DFT results

At the rVV10 level, Hf₂N (dihafnium nitride) in #136 shows a computed Eg of 0.00 eV.
According to PET-OMat-S (machine-learned potential), TaNbO₅ in #6 (uniaxial strain ∥ [001]: -1%) has a V/N of 14.2 A^3/atom.
According to PET-OMat-S (machine-learned potential), AuCu₂I₃ in #156 (uniaxial strain ∥ [11-20]: +2.4%) has a strain energy of 1.521 meV per atom and a uniaxial stress (tension positive) of 0.653 GPa.
According to PET-OMat-S+D3(BJ) (machine-learned potential), MgSiN₂ (magnesium silicon nitride) in #160 (+1.5% isotropic strain within the (0001) plane) has a lowest ω_opt(Γ) (< 0 if imaginary) of 218.4 cm⁻¹.
At the MACE-MPA-0 (machine-learned potential) level, Al₂CS in #156 ((11-20)-plane biaxial strain: -2.4%, cell clamped out of plane) shows a strain energy of 14.15 meV per atom and an average of the two in-plane principal stresses (tension taken as positive) of -6.310 GPa.
At the DFT (PBE) level, B2 MnZn in Pm-3m shows a lattice parameter along the a axis of 3.022 Å, a mass density of 7.237 g cm⁻³, an average distance from each atom to its closest neighbor of 2.617 Å, a shortest Zn–neighbor distance in the first coordination shell of 2.617 Å and a largest Zn–ligand distance in the first coordination shell of 2.617 Å. As measured, MnZn (Pm-3m) has a = 3.07 Å (diffraction).
At the PET-MAD-S 1.6 (machine-learned potential) level, AgAlS₂ (silver aluminum sulfide) in #6 shows a V/N of 19.6 A^3/atom. Experimentally, AgAlS2 (P3m1) has a volume of 18.14 Å³/atom (diffraction).
At the DFT (PBEsol) level, HfZrGeTiO₈ in #82 shows a lowest ω_opt(Γ) (< 0 if imaginary) of 136.2 cm⁻¹ and an orientationally averaged electronic relative permittivity εr,∞ of 5.429.
At the vdW-DF-C09 level, Ta₂O₅ (tantalum pentoxide) in #25 (uniaxial strain ∥ [001]: +0.5%) shows a mh* (harmonic average over directions) of 1.767 m0.
According to HSE06@PBE, Li₂WO₄ (lithium tungstate) in #227 has a computed Eg of 6.54 eV. As measured, Li2WO4 (R-3) has an optical gap of 3.5 eV (indirect-transition Tauc fit, Kubelka-Munk Tauc plot).
According to DFT-LDA, KCuTiN₂ in #115 (-0.5% isotropic strain within the (001) plane) has a mh* (harmonic average over directions) of 1.472 m0.
According to r2SCAN meta-GGA, CdHg2ZnTe4 in Pmm2 has an electron band mass of 0.03 m0.
At the PBE+D3(BJ) level, In₃GaSe₄ in #156 (uniaxial strain ∥ [1-100]: -2%) shows a ⟨ε⊥⟩ of 0.485 %.
At the DFT-LDA level, Pb₂TiSnO₆ in #123 shows a mh* (harmonic average over directions) of 0.468 m0.
At the DFT (PBEsol) level, KThCuS₃ in #63 (remark: doubtful) shows a mh* (harmonic average over directions) of 0.930 m0.
According to DFT (PBE), Sn3SiC4 in Amm2 (Imm2 order) has a ΔHf of 0.60 eV per atom.
At the AM05 level, Ca₂ZrSnO₆ in #123 shows a computed minimum direct energy gap of 3.114 eV.
At the DFT (PBEsol) level, a 2D sheet of Ni₂PClBr₂ (+3% in-plane uniaxial strain perpendicular to the shortest lattice vector, other dimensions fixed) shows a DOS near EF (about ±0.2 eV) of 0.415 states/eV per atom, a DOS spin polarization near EF of 7.13 %, a largest local spin magnetic moment μ_spin of 0.755 μB and an in-plane uniaxial stress (+ tensile, − compressive) of 1.540 N/m.
At the GFN1-xTB (tight binding) level, Ni₆GeSi₅ in #25 (-1.2% isotropic strain within the (001) plane) (remark: doubtful: it relaxed to a cell whose proportions differ from the given one's by over 8%) shows a strain energy of 1.161 meV per atom and an average of the two in-plane principal stresses (tension taken as positive) of -1.430 GPa.
At the DFT (PBE) level, SnGeSi2O8 in Pm (at 2.5 GPa) shows a lattice parameter along the a axis of 4.388 Å, a unit-cell parameter b of 2.882 Å, a c-axis length of 8.950 Å, a mass density of 5.509 g cm⁻³, an average distance from each atom to its closest neighbor of 1.844 Å and a shortest Ge–neighbor distance in the first coordination shell of 1.877 Å.
According to DFT (PBE), PbGeAs₂ in #156 has a DOS near EF (about ±0.2 eV) of 0.146 states/eV per atom.
At the r2SCAN meta-GGA level, TiTaRuCu in F-43m (at 6 GPa) shows a lowest ω_opt(Γ) (< 0 if imaginary) of 139.3 cm⁻¹.
According to TPSS, SrMg₂N₂ in #99 (-1.5% axial strain along [100] at fixed cross-section) has an electron band mass of 0.24 m0.
At the revTPSS level, fcc titanium shows a stiffness matrix element C44 of 66.79 GPa.
At the HSE06@PBE level, CdSnGe₂O₇ in #5 (uniaxial strain ∥ [100]: +2%) shows a computed Eg of 3.60 eV.
According to DFT (PBEsol), HfNbAlC in P3m1 (remark: doubtful) has a total energy with respect to the P-3m1-ordered phase of -8.744 meV per atom.
At the DFT (PBE) level, Ga₂NAs in #160 shows a lattice parameter along the a axis of 3.633 Å, a c-axis length of 18.25 Å, a mass density of 5.454 g cm⁻³, an average distance from each atom to its closest neighbor of 2.116 Å, a shortest As–neighbor distance in the first coordination shell of 2.368 Å and a largest As–ligand distance in the first coordination shell of 2.485 Å.
According to PET-OMat-S (machine-learned potential), ErScAuGa in #216 has a Voigt–Reuss–Hill shear modulus of 20.99 GPa, a Young's modulus E in the Hill approximation of 58.01 GPa, a stiffness matrix element C11 of 105.0 GPa, a stiffness matrix element C12 of 69.88 GPa, a stiffness matrix element C44 of 23.64 GPa and an isotropic Poisson ratio (VRH) of 0.382.
According to DFT (PBEsol), Nb₄As₃P in #8 has a DOS near EF (about ±0.4 eV) of 0.268 states/eV per atom.
According to PBE+U, MnTi₂P₂O₁₀ in #43 has a net spin moment of 0.33 Bohr magnetons per atom.
According to optB88-vdW, LiPbAs in #131 has a V/N of 29.5 A^3/atom.
At the DFT-LDA level, Sc₄In₃GaN₈ in #6 shows a computed minimum direct energy gap of 1.101 eV.